C5H4Br2S4 [P21/c, monoclinic]
functional: r²SCAN+rVV10
atomic volume: 16.4 Å^3/atom
measured: volume 17.46 Å³/atom (294 K, diffraction)

Mg3NiAg2In3 [P-62m, hexagonal]
functional: r²SCAN
Ni quadrupolar coupling constant C_Q (absolute value): 6.18 MHz
position of the highest-frequency peak in the nickel NQR spectrum: 3.09 MHz
electric field gradient V_zz at Ag: 6.06 ×10²¹ V/m²
EFG asymmetry parameter η at the Ag site: 0.00
electric field gradient V_zz at In: -5.45 ×10²¹ V/m²
EFG asymmetry parameter η at the In site: 0.58

Y8CoCu2 [C2/m]
functional: r²SCAN
electric field gradient V_zz at Co: 2.08 ×10²¹ V/m²
EFG asymmetry parameter η at the Co site: 0.69
Co quadrupolar coupling constant C_Q (absolute value): 21.1 MHz
position of the highest-frequency peak in the cobalt NQR spectrum: 4.29 MHz
electric field gradient V_zz at Cu: -4.09 ×10²¹ V/m²
EFG asymmetry parameter η at the Cu site: 0.54

SrAg2Au4 [I4/mmm, tetragonal]
functional: r²SCAN
Sr 4d partial density of states at the Fermi level per eV per Sr atom: 0.36
Ag 4d partial density of states at the Fermi level per eV per Ag atom: 0.080
Au 5d partial density of states at the Fermi level per eV per Au atom: 0.064

Rh2InSn [P4/mmm, tetragonal]
functional: r²SCAN
rhodium 4d occupation number per atom: 8.5
occupied Rh 4d band center relative to the Fermi level: -2.74 eV
indium 5s occupation number per atom: 1.0
occupied In 5s band center relative to the Fermi level: -7.17 eV
indium 5p occupation number per atom: 2.0
occupied In 5p band center relative to the Fermi level: -4.60 eV

TlCuAsBr6 [C2, monoclinic]
functional: r²SCAN+rVV10
E_f: -0.51 eV atom⁻¹

Ni6B2As [Immm, orthorhombic]
functional: r²SCAN
unscreened Drude ħω_p: 3.39 eV
minimum Drude plasma frequency over polarization directions: 3.05 eV
lowest plasmon frequency: 21.63 eV
−ε′/ε″ (633 nm): 0.24
solar absorptance at zero transmittance: 39 %
visible light transmittance of a 10 nm film: 27 %

VNi14Ga [P4/mmm]
functional: r²SCAN
electric field gradient V_zz at V: -1.16 ×10²¹ V/m²
EFG asymmetry parameter η at the V site: 0.00
V quadrupolar coupling constant C_Q (absolute value): 1.45 MHz
position of the highest-frequency peak in the vanadium NQR spectrum: 0.312 MHz
electric field gradient V_zz at Ga: -0.02 ×10²¹ V/m²

LaRuF6 [Fm-3m]
functional: r²SCAN
Ru quadrupolar coupling constant C_Q (absolute value): 275 MHz
position of the highest-frequency peak in the ruthenium NQR spectrum: 82.4 MHz
electric field gradient V_zz at F: 12.1 ×10²¹ V/m²
EFG asymmetry parameter η at the F site: 0.32

LaAg2Cl5 [C2/c, monoclinic]
functional: r²SCAN+rVV10
centroid of the occupied Cl 3p PDOS (E_VBM = 0): -2.86 eV

Hf2ZrSn [P4/mmm, tetragonal]
functional: r²SCAN
density of states at the Fermi level: 0.81 per eV per atom

MnInCl3 [C2/m, monoclinic]
functional: r²SCAN+U+rVV10
energy above hull (E_hull): 31 meV atom⁻¹
density ρ: 3.29 g/cc